Simulation summary

rev-vdW-DF2 gives hexagonal Mo3Zn2O8 [P63mc, hexagonal] a theoretical minimum direct energy gap of 1.68 eV. When it is measured, the smallest direct gap is 1.9 eV (single crystal, photoelectrochemical photocurrent spectrum).
PBE0 gives rock-salt VO a theoretical minimum direct energy gap of 4.36 eV.
HSE06 with spin-orbit coupling gives orthorhombic Sn2Ga2S5 [Pna21, orthorhombic] (geometry: r2SCAN) a theoretical minimum direct energy gap of 2.36 eV.
G₀W₀@PBE gives rhombohedral Sn2Na3ClF6 [R-3c, rhombohedral] (geometry: r2SCAN) a theoretical minimum direct energy gap of 5.65 eV.
r2SCAN0 predicts that LuN [Fm-3m] (on the r2SCAN structure) has a theoretical minimum direct energy gap of 2.54 eV. In experiments on it, the smallest direct gap is 1.55 eV (optical absorption edge).
B3LYP gives Ba2YGaTe5 [Cmc21] (on the r2SCAN+rVV10 structure) a theoretical minimum direct energy gap of 1.42 eV. In the lab, it shows a band gap of 1.08 eV (powder, diffuse reflectance).
r2SCAN+rVV10 gives cubic Mg2Ge a theoretical minimum direct energy gap of 1.68 eV. Measurements on it find a smallest direct gap of 1.64 eV.
GGA-PBEsol predicts that ThOS [P4/nmm] has a theoretical minimum direct energy gap of 0.91 eV. As measured, it has a band gap of 2.22 eV (single crystal, single-crystal optical absorption).